First-principles data

| compound | symmetry | system | functional | remark | enthalpy of formation [eV/atom] | expt. |
|---|---|---|---|---|---|---|
| cubic ordered Ga₀.₂₅Al₀.₇₅N | P-43m, No. 215 | - | LAK | - | -1.4 | - |
| hexagonal Cr₂MoN₃ | P-62c, No. 190 | - | DFT-PBE | - | -0.4 | - |
| rhombohedral Co₂Al₃ | R-3m, No. 166 | - | DFT-PBE | doubtful: it includes the strain energy of another functional's geometry | -0.2 | - |
| monoclinic Y₄PO₄I | C2/m, No. 12 | - | r²SCAN+rVV10 | doubtful: it includes the strain energy of another functional's geometry | -3.2 | - |
| tetragonal ZrCuSn₂ | P4/nmm, No. 129 | - | DFT-r2SCAN | doubtful: it includes the strain energy of another functional's geometry | -0.3 | - |
| tetragonal NaLaPb₂O₆ | P4/mmm, No. 123 | - | DFT-PBE | doubtful: it includes the strain energy of another functional's geometry | -1.5 | - |
| MoRe3 | P-6m2 | - | DFT (LDA) | doubtful: it includes the strain energy of another functional's geometry | 0.1 | - |
| hexagonal ScNbN₂I₂ | P-6m2, No. 187 | - | MACE-MPA-0 (machine-learned potential) | doubtful: it relaxed to a cell whose proportions differ from the given one's by over 8% | -0.5 | - |
| ilmenite-type MnGeO3 | R-3 | - | DFT-r2SCAN | - | -1.9 | - |
| trigonal ordered W₀.₂₅Mo₀.₇₅N | P3m1, No. 156 | 12% unlike-species pairs, P3m1 ordering | MACE-MPA-0 (machine-learned potential) | - | -0.4 | - |
| GaAlSb2 | P3m1 | - | PET-OMAD-S (machine-learned potential) | - | -0.1 | - |
| tetragonal ScSnSe₂I | I-4m2, No. 119 | - | MACE-MPA-0 (machine-learned potential) | - | -1.0 | - |
| RbYOTe | Pmm2 | - | DFT-PBEsol | - | -1.8 | - |
| SrZrCO | P3m1 | - | SCAN | doubtful: it includes the strain energy of another functional's geometry | -1.7 | - |
| orthorhombic Hf₃NbO₈ | Amm2, No. 38 | - | SevenNet-0 (machine-learned potential) | - | -3.2 | - |
| orthorhombic ordered Hf₀.₅Ti₀.₅O₂ | Cmmm, No. 65 | - | RPBE | doubtful: it includes the strain energy of another functional's geometry | -3.1 | HfTiO4 (orthorhombic alpha-PbO2 type, disordered, Pbcn): formation enthalpy = -2034 kJ/mol (powder, 298 K, oxide-melt solution calorimetry with tabulated oxide enthalpies) |
| cubic AlMoCo₄ | F-43m, No. 216 | - | DFT (LDA) | doubtful: it includes the strain energy of another functional's geometry | -0.2 | - |
| orthorhombic TiW₂NbSi₄ | Pmm2, No. 25 | - | DFT-PBE | - | -0.2 | - |
| Ni3Tl2Ga | P63/mmc | - | DFT-PBE | - | 0.1 | - |
| SrBe3O4 | P-62c | - | DFT-PBE | - | -2.8 | - |
| tetragonal iron(III) oxyfluoride (FeOF) | P4₂/m, No. 84 | - | PBE+U | - | -2.1 | - |
| orthorhombic ZnTeO₄ | Pnma, No. 62 | - | DFT-PBE | - | -1.0 | - |
| W2Mo2S7Se | Pm | - | PBE+D3(BJ) | - | -0.9 | - |
| hexagonal Sn₃P₄ | P6₃/m, No. 176 | - | DFT-r2SCAN | - | 0.2 | - |
| cubic MoCo₂Al | Fm-3m, No. 225 | - | PW91 | doubtful | -0.2 | - |
| orthorhombic AlB₅As₆ | Amm2, No. 38 | - | PBE+D3(BJ) | - | 0.5 | - |
| monoclinic W₂Mo₅CrN₈ | Pm, No. 6 | - | SevenNet-0 (machine-learned potential) | - | -0.4 | - |
| rhombohedral Sn₂Bi₂Te₅ | R3m, No. 160 | - | PET-OMAD-S (machine-learned potential) | doubtful: it includes the strain energy of another functional's geometry | -0.2 | - |
| monoclinic LuGa₂AlO₆ | Cm, No. 8 | - | DFT-PBE | - | -2.5 | - |
| tetragonal KNaNiF₄ | I4mm, No. 107 | - | vdW-DF-cx | doubtful: it includes the strain energy of another functional's geometry | -2.4 | - |
| cubic Mg₃PH₃ | Pm-3m, No. 221 | - | PET-OMat-S (machine-learned potential) | - | -0.1 | - |
| orthorhombic IrHf₂NbO₈ | Cmm2, No. 35 | - | DFT-PBEsol | doubtful: it includes the strain energy of another functional's geometry | -2.6 | - |